DFT results

Ti2TaAl3 (Pmmm), +3% biaxial strain in the (100) plane, other dimensions held by DFT (PBE) -> mean density of states in a window of roughly ±0.2 eV centred on E_F 0.685 states/eV per atom, E_strain 27.56 meV atom⁻¹, mean in-plane stress σ_∥ (positive = tensile) 7.996 GPa
Pd5ZnSe (P4/mmm) by DFT (PBEsol) -> cell volume per atom 15.2 Å3/atom
zirconium sulfide ZrS2 (Pca2_1) by DFT (PBE) -> cell volume per atom 20.3 Å3/atom
ilmenite-type MgGeO3 (R-3), +1.5% uniaxial strain along [11-20] by PET-MAD-S 1.6 (machine-learned potential) -> cell volume per atom 9.8 Å3/atom [experiment: unstrained MgGeO3 (R-3): volume 9.67 Å³/atom (diffraction)]